Computed values

hexagonal RbCo$_{9}$Au$_{5}$ (P6$_{3}$/mmc, #194) by DFT-PBE -> max. atomic spin moment m$_{s}$ 1.940 Bohr magnetons
tetragonal magnesia (MgO) (P4$_{2}$/mnm, #136), fixed ZnO cell by BLYP (remark: without LO-TO splitting) -> highest phonon wavenumber at q = 0 (without LO–TO splitting) 605 1/cm; vs experiment: unstrained MgO (rocksalt, Fm-3m): highest zone-centre phonon 401 cm⁻¹ (powder, IR absorption)
Ag2AlInTe4 (I-4) by rSCAN -> theoretical energy band gap 1.02 eV
ZrTaGe2 (Pmm2), -1.6% uniaxial strain along [010] by DFT-PBEsol -> longest Ta bond length in the first coordination shell 3.117 angstrom, average transverse strain 0.630 %